First-principles data

Task: estimate the DFT (r2SCAN) result for the (010) face of titanium platinum germanide (TiPtGe2) (space group No. 26) (19.3-Å-thick slab).
Answer: specific surface energy 1.41 J m⁻²

Q: What does DFT (LDA) give for the Fe-Pd-Pt compound Fe2PdPt5 (space group No. 139) (remark: not the ground state)?
A: The calculated E_g is 0.00 eV.

Task: estimate the DFT-PBEsol result for SnAs (space group P63/mmc).
Answer: V/N 23.7 Å³/atom

Q: What does hybrid DFT (HSE06) give for Ge2Si (space group P21)?
A: The calculated E_g is 1.28 eV.

Q: What does r²SCAN+D3(BJ) give for YCu2Bi2Te2O4 (space group No. 139)?
A: The cell parameter a is 3.890 angstrom and the lattice parameter c is 26.12 angstrom.

Task: estimate the r²SCAN+SOC result for osmium ruthenium arsenide (OsRu8As6) (space group No. 148).
Answer: electronic density of states near the Fermi level (within about 0.4 eV) 0.659 states/eV per atom

Q: What does hybrid DFT (HSE06) give for silicon replacing phosphorus in FePS (space group No. 14) (6.25% Si doping)?
A: The calculated largest energy gap near the Fermi level is 0.910 eV and the calculated occupied-unoccupied gap is 0.000 eV.
When undoped FePS (arsenopyrite type, P21/c) is measured, the band gap is 0.25 eV (ceramic, thermal gap, from resistivity above 500 K, resistivity vs temperature).

Q: What does DFT (r2SCAN) give for the Ba-Mg-Sn compound Ba2MgSn6 (space group No. 164)?
A: The V/N is 30.4 Å³/atom.

Q: What does DFT (r2SCAN) give for magnesium cobalt copper oxide (Mg2Co3CuO6) (space group No. 6) (remark: not the ground state)?
A: The enthalpy of formation is -1.61 eV/atom.

Q: What does DFT-PBEsol give for the (11-20) face of Co-Pd-Cu-Sn compound CoPdCuSn (space group No. 156) (7.8-Å-thick slab)?
A: The electronic density of states near the Fermi level (within about 0.2 eV) is 0.692 states/eV per atom, the spin polarisation of the electronic states near the Fermi level is -34.07 % and the largest local magnetic moment (spin contribution) is 1.593 Bohr magnetons.

Task: estimate the LDA+U result for CoCuC8N12 (space group Cmmm) (remark: not the ground state; doubtful: it includes the strain energy of another functional's geometry).
Answer: ΔH_mix relative to CuC4N6 (P42/mnm) and CoC4N6 (P42/mnm) 18.62 meV atom⁻¹

Task: estimate the DFT-PBEsol result for nickel replacing palladium (10-fold site) in a sheet of palladium tin selenide (Pd5SnSe2) (on 1 of 20 sublattice sites).
Answer: work function φ 4.76 eV

Task: estimate the HSE12 result for the (11-20) face of cesium gold arsenide (Cs5AuAs2) (space group No. 166) (12.3-Å-thick slab).
Answer: calculated min. direct gap 0.722 eV

Q: What does DFT (r2SCAN) give for H substituting for O (site 2 of 4) in SrCaRu2O6 (space group Amm2) (1 in 18)?
A: The electronic density of states near the Fermi level (within about 0.4 eV) is 0.649 states/eV per atom.

Task: estimate the DFT-PBEsol result for tantalum replacing tin in δ-AuSn (space group No. 194) (on 1 of 16 sublattice sites) (remark: doubtful).
Answer: ΔE_sub 2.56 eV

Q: What does DFT-PBEsol give for Zr4NbGa3 (space group I4/mcm)?
A: The enthalpy of formation is -0.55 eV/atom.

Q: What does hybrid DFT (HSE06) give for the (100) surface of BaCuAlSi2 (space group I-4m2) (6.5 Å film) (remark: doubtful: the average over energy may be far from the value at the Fermi level itself, and can even change the other way)?
A: The electronic density of states near the Fermi level (within about 0.2 eV) is 0.319 states/eV per atom.

Q: What does hybrid DFT (HSE06) give for Ga2GeTe (space group No. 122)?
A: The effective mass of electrons is 0.05 m0.

Q: What does hybrid DFT (HSE06) give for the (001) face of YAgSSe (space group No. 4) (13.0-Å-thick slab)?
A: The mean NN distance is 2.557 angstrom, the separation of the film's two opposite outermost atomic planes is 13.01 angstrom and the separation of the closest pair of atoms is 2.444 angstrom.

Task: estimate the DFT-PBEsol result for carbon replacing nitrogen in Zr2N2S (space group No. 164) (on 1 of 12 sublattice sites).
Answer: calculated largest energy gap near the Fermi level 0.370 eV and calculated occupied-unoccupied gap 0.000 eV
Experimentally, Zr2N2S (P63/mmc) has an optical gap of 2.9 eV (film, nanostructure, 99 nm, ellipsometry).

Task: estimate the DFT (LDA) result for the (311) surface of L12 MnPt3 (space group Pm-3m) (4.7 Å film).
Answer: work function φ 5.65 eV

Q: What does DFT-PBEsol give for Al5GaP2As4 (space group C2)?
A: The bulk modulus B_0 is 93 GPa.

Q: What does DFT (r2SCAN) give for a thin film exposing the (11-20) face of Ni-Au-In compound NiAuIn2 (~8 Å thick)?
A: The work function φ is 4.30 eV.

Q: What does DFT-PBEsol give for a neutral strontium-site vacancy in strontium titanium tantalum oxide (Sr2TiTaO6) (space group No. 225) (supercell size: 30 atoms)?
A: The electronic density of states near the Fermi level (within about 0.4 eV) is 0.159 states/eV per atom.

Q: What does DFT-PBEsol give for the Zr-Fe compound Zr6Fe7 (space group No. 166)?
A: The enthalpy of formation is -0.21 eV/atom.

Task: estimate the DFT (r2SCAN) result for the (11-20) face of Au-Ag-Zn compound Au3AgZn4 (space group No. 166) (4.4-Å-thick slab).
Answer: electronic density of states near the Fermi level (within about 0.2 eV) 0.358 states/eV per atom

Task: estimate the BLYP result for phosphorus replacing oxygen in double perovskite Ba2ScSbO6 (on 1 of 24 sublattice sites).
Answer: net spin magnetic moment per cell 1 Bohr magnetons and largest local magnetic moment (spin contribution) 0.657 Bohr magnetons

Q: What does DFT (r2SCAN) give for AlIn4P2Sb3 (space group No. 8)?
A: The density is 5.084 g/cc, the mean NN distance is 2.596 angstrom, the cell parameter a is 22.87 angstrom, the b is 4.369 angstrom, the lattice parameter c is 6.201 angstrom and the lattice angle β of the conventional cell is 105.6 °.

Task: estimate the r²SCAN+SOC result for the (100) face of zirconium iridium platinum silicide (Zr2IrPtSi2) (space group No. 31) (7.8-Å-thick slab).
Answer: calculated E_g 0.00 eV

Q: What does mBEEF give for 2H-gold?
A: The electronic density of states near the Fermi level (within about 0.2 eV) is 0.295 states/eV per atom and the mean Fermi speed is 12.87 10⁵ m/s.

Q: What does DFT (r2SCAN) give for In substituting for Al (next to 3 Ag and 9 Al) in AgCuAl2 (space group P3m1) (1 in 18)?
A: The ΔE_sub is 0.73 eV.

Q: What does DFT-PBEsol give for palladium replacing platinum (12-fold site) in Pt-Sn compound Pt5Sn2 (space group No. 123) (on 1 of 20 sublattice sites)?
A: The electronic density of states near the Fermi level (within about 0.4 eV) is 0.277 states/eV per atom.